DFT results

- Hg₂ZnSSe₂(010) surface (Cm), 8.5 Å film: GGA-PBEsol valence band maximum below the vacuum level 5.63 eV
- Li₃Ga₂ (R3̄m), neutral Ga-on-Li antisite (next to 7 Ga and 7 Li), 35-atom cell, Ga-rich: PET-OMAD-S (machine-learned potential) formation energy 0.06 eV
- TaC, (110) film, about 8 Å thick, with Zr for the outermost Ta: r²SCAN mean nearest-neighbour distance 2.060 Å, vertical height h between the lowest and highest atoms 6.921 Å, first-neighbor distance from a substitutional site to the film's host atoms 2.110 Å
- Sn₃S₄Se₂ (C2/m): PBE0@PBE calculated minimum direct energy gap 2.444 eV
- TiMo₂TaS₈ (Pmm2), P at the S position (next to 1 Mo and 2 Ti), 1 in 32: r2SCAN+D3(BJ)-ATM density of states within about 0.4 eV of the Fermi energy 0.378 states/eV per atom
- MgCdZn₂S₄ (R3m), P at the S position (next to 1 Mg and 3 Zn), 25% P: GGA-PBE lattice parameter a 3.926 Å, lattice parameter c 40.44 Å, average of the 4 shortest interatomic distances from the doping site 2.478 Å, relative change in mean atomic volume 0.770 %
- Ga3AlP4 (P-4m2), As substituting for P (next to 4 Ga), 1 in 16: GGA-PBEsol energy of substitution 0.23 eV
- Pb3Sn (P63/mmc), (0001) surface, 5.6 Å film: r²SCAN (remark: doubtful: it includes the strain energy of another functional's geometry) E_surf 0.20 J/m^2
- ordered Sn₀.₂₅Si₀.₇₅(112̄0) surface (P3m1), 8.0 Å film, hydrogen-capped: r²SCAN surface energy γ relative to the bulk crystal and gas-phase H₂ 0.108 J/m^2
- SnGe₃S₅Se₃, two-dimensional structure: PET-OMat-S+D3(BJ) (machine-learned potential) enthalpy of mixing from the two-dimensional end members Sn₄S₅Se₃ and Ge₄S₅Se₃ of the same structure type 15.73 meV per atom
- MnFe₂Co(110) surface (P4mm), 7.9 Å film: r²SCAN density of states within about 0.2 eV of the Fermi energy 0.852 states/eV per atom, spin polarization near E_F -42.37 %, maximum atom-resolved spin moment 3.537 μB
- ordered NbS₁.₂₅Se₀.₇₅ (P3m1), Cl at the S position (site 4 of 5), 6.67% Cl: GFN1-xTB (tight binding) (remark: doubtful: the average over energy may be far from the value at the Fermi level itself, and can even change the other way) density of states within about 0.4 eV of the Fermi energy 1.003 states/eV per atom
- tetragonal tin(II) oxide, neutral vacancy on the O sublattice, under -0.75% of biaxial strain in the (001) plane, 32-atom cell: vdW-DF density of states within about 0.4 eV of the Fermi energy 0.049 states/eV per atom
- PtNiSi₂(100) surface (Pmn2₁), 7.0 Å film: GGA-PBE vacuum work function 4.84 eV
- WMoGe₂Si₂(010) surface (Cmmm), 4.0 Å film: GGA-PBE density of states within about 0.2 eV of the Fermi energy 1.133 states/eV per atom
- CdHgS2 (Pmn21), (100) surface, 6.2 Å film: GGA-PBEsol CBM depth below vacuum 4.28 eV
- Ge₄SiC (P3m1), Ga at the Ge position (site 4 of 4), 1 in 16: GGA-PBE lattice parameter a 3.769 Å, lattice parameter c 9.411 Å, average of the 4 shortest interatomic distances from the doping site 2.415 Å, relative change in mean atomic volume -0.259 %
- HfWC(112̄0) surface (P3m1), 7.7 Å film: GGA-PBE density of states within about 0.2 eV of the Fermi energy 0.694 states/eV per atom
- WSSe (P3̄m1), As at the Se position, 1 in 8: r2SCAN+D3(BJ) energy of substitution 1.54 eV
- LiBSiO₄ (I4̄), Ni at the B position, 1 in 5: PBE0 (remark: doubtful) calculated largest spacing between adjacent energy levels near the Fermi level 4.387 eV
- Zr₂AlC MAX phase(112̄0) surface, 6.6 Å film: GGA-PBEsol E_surf 2.13 J/m^2
- MoRu(112̄0) surface (P6̄m2), 6.9 Å film: GGA-PBE density of states within about 0.2 eV of the Fermi energy 1.214 states/eV per atom
- Ga₂SiO₅ (Pnma), neutral Si self-interstitial, 32-atom cell, from the pure elements: PBE+D3 (remark: doubtful: it includes the strain energy of another functional's geometry) formation energy 3.91 eV
- PdNb₂S₆ (C2/m): r²SCAN density of states within about 0.2 eV of the Fermi energy 0.138 states/eV per atom
- PbSnSTe(112̄0) surface (R3m), 8.6 Å film: GGA-PBE CBM depth below vacuum 3.53 eV
- Mg₂SiGeO₆ (R3): MACE-MPA-0 (machine-learned potential) arithmetic mean of the Voigt and Reuss shear moduli 105.6 GPa, Hill Young's modulus E_H 263.9 GPa, highest Γ-point phonon frequency of the simulation cell 712.5 cm-1, mixing enthalpy with respect to R3̄ MgGeO₃ and R3̄ MgSiO₃ 3.116 meV per atom, Poisson's ratio ν_H in the Hill approximation 0.250, polycrystalline longitudinal elastic wave velocity v_l 8.613 km/s
- InGaP2 (Pm), neutral In vacancy (site 2 of 3), 24-atom cell: optB88-vdW calculated largest spacing between adjacent energy levels near the Fermi level 0.672 eV, calculated HOMO-LUMO gap 0.000 eV [measured: undoped InGaP2 (alloy, F-43m): band gap = 1.9 eV (295 K)]
- Sn₃PbTe₄ (Pm3̄m): GGA-PBE arithmetic mean of the Voigt and Reuss shear moduli 26.56 GPa, Hill Young's modulus E_H 65.43 GPa, mixing enthalpy with respect to Fm3̄m SnTe and Fm3̄m PbTe 4.464 meV per atom, Poisson's ratio ν_H in the Hill approximation 0.232, polycrystalline longitudinal elastic wave velocity v_l 3.382 km/s, transverse wave speed c_T in a polycrystalline solid 1.999 km/s
- La₂Pd₅Au₅ (P3̄m1): r²SCAN density of states within about 0.4 eV of the Fermi energy 0.392 states/eV per atom
- Sn₂SiGeO₈ (Immm): MACE-MPA-0 (machine-learned potential) arithmetic mean of the Voigt and Reuss shear moduli 113.0 GPa, Hill Young's modulus E_H 286.3 GPa, highest Γ-point phonon frequency of the simulation cell 777.1 cm-1, mixing enthalpy with respect to Cmmm SnGeO₄ and Cmmm SnSiO₄ 2.442 meV per atom, Poisson's ratio ν_H in the Hill approximation 0.267, polycrystalline longitudinal elastic wave velocity v_l 7.658 km/s
- silicon(IV) oxide (SiO₂) (C2), Ag at the Si position (site 2 of 3), 1 in 8: DFT-LDA total spin moment m_s of the cell 1 μB, maximum atom-resolved spin moment 0.147 μB
- Tl6Sb5Bi (P-4m2), Pb substituting for Tl (site 2 of 3), 1 in 12: GGA-PBE energy of substitution 0.07 eV